Calculated properties

3R-MoS2 in R3m, sheet, 4 layers; PBE+D2 (remark: doubtful); ionization energy: 5.1 eV; vs observed: MoS2 (2H monolayer, P63/mmc): ionisation energy = 6.02 eV (monolayer, UPS)
hexagonal graphite (C), isolated sheet, 3 ML; DFT (LDA); work function: 4.5 eV; vs observed: C (graphene, P63/mmc): work function = 4.6 eV (monolayer)
Ge7Si in Amm2, neutral Ge-on-Si antisite, 32-atom cell, Ge-rich; DFT-PBEsol; defect formation energy: 0.0 eV
monoclinic AlPb(100) in C2/m, film 21.1 angstroms in thickness; DFT-PBEsol; theoretical band gap: 0.0 eV
baddeleyite-type HfO2; DFT-PBE; energy of formation: -3.5 eV/atom; vs observed: formation enthalpy = -1145 kJ/mol (298 K, Barin thermochemical tables)
orthorhombic ZnCdIn2Al2O8 in Imm2; DFT-PBE (remark: doubtful); hole mass (harmonic mean over directions): 1.763 m_e
cubic KNa3H4 in Pm-3m; DFT-PBEsol; elastic Debye temperature: 438.4 K
1T-SnSe2 in P-3m1, isolated sheet, 2 ML; PBE+D3(BJ); mean distance to the nearest neighbour: 2.729 Å; height between the outermost atoms: 9.200 Å; mean spacing of the layers: 6.005 Å
monoclinic BeTa3Ga in C2/m, Sn incorporated on the Ga sublattice, 1/6 substitution; DFT-PBEsol (remark: doubtful); substitution energy: 1.2 eV
trigonal SnPtS4 in P3m1; PBE+D3(BJ); lattice constant a: 3.607 Å; lattice constant c: 10.90 Å
trigonal MgCd2Te3(11-20) in P3m1, film 4.7 angstroms in thickness; DFT-PBE; surface energy: 0.2 J/m2
orthorhombic CoNi2S4 in Fddd, Bi incorporated on the Co sublattice, 1/4 substitution; DFT-r2SCAN; density of states within about 0.4 eV of the Fermi level: 0.570 states/eV per atom